Computed values

GGA-PBEsol run on CuGaHfPd [F-43m] finished: volume = 15.2 Å³ per atom
MACE-MPA-0 (machine-learned potential) run on Be3Cd2STe4 [Cm] finished: volume = 25.7 Å³ per atom
GGA-PBEsol run on F3Na2Rb [Immm] finished: volume = 16.1 Å³ per atom
vdW-DF-cx run on AuTiW [P-3m1] finished: volume = 16.0 Å³ per atom
rev-vdW-DF2 run on silicon carbide [Cmmm], under an applied pressure of 9 GPa finished: volume = 13.4 Å³ per atom [experiment: SiC (R3m) at ambient pressure: volume 10.36 Å³/atom (diffraction)]
DFT-LDA run on SrRh2P2 [I4/mmm] finished: volume = 17.4 Å³ per atom
HISS run on Mg2Ti2Pd [I4/mmm] finished: volume = 18.0 Å³ per atom
HSE03 run on SiV2 [I4/mcm] finished: volume = 13.0 Å³ per atom
MEAM (force field) run on gamma′-Co3Ti, -1.5% (001) biaxial strain finished: volume = 11.5 Å³ per atom [experiment: unstrained Co3Ti (Pm-3m): volume 11.38 Å³/atom (diffraction)]
SCAN run on MgSc2Ti [P4/mmm] finished: volume = 21.9 Å³ per atom
rVV10 run on α-tetrafluoromethane, under an applied pressure of 2 GPa finished: volume = 11.0 Å³ per atom [experiment: CF4 (C2/c) at ambient pressure: volume 13.28 Å³/atom (diffraction)]
HSE run on In2Te [R-3m], at 6 GPa finished: volume = 26.8 Å³ per atom
GGA-PBEsol run on MgNbNiZn [F-43m] finished: volume = 14.7 Å³ per atom
GGA-PBEsol run on Ta2W4Ti [R-3m] finished: volume = 16.1 Å³ per atom
GGA-PBEsol run on CaIrSn [P4/nmm], +1.5% (001) biaxial strain finished: volume = 23.0 Å³ per atom
SCAN run on BaZnOTe [P63mc] finished: volume = 25.7 Å³ per atom
HISS+SOC run on Pb3Sn2S2Se3 [R3m], -1% biaxial strain in the (11-20) plane finished: volume = 27.2 Å³ per atom
SOGGA run on Be4ZrTi [Immm], +0.5% biaxial strain in the (001) plane finished: volume = 12.3 Å³ per atom
MACE-MPA-0 (machine-learned potential) run on LiScPb2O6 [R3], -0.8% uniaxial strain along [11-20] finished: volume = 13.1 Å³ per atom
MACE-MPA-0 (machine-learned potential) run on Co3NiPd2Pt6 [P-1] finished: volume = 14.4 Å³ per atom
GGA-PBEsol run on LiRbSbTl [R3m] finished: volume = 33.0 Å³ per atom
HSE run on Cu3P2Y [P-3m1] finished: volume = 15.1 Å³ per atom
revTPSS run on Ni6In2C [Fm-3m] finished: volume = 11.6 Å³ per atom
GGA-PBEsol run on CaNiSn2Ge [I4mm] finished: volume = 21.4 Å³ per atom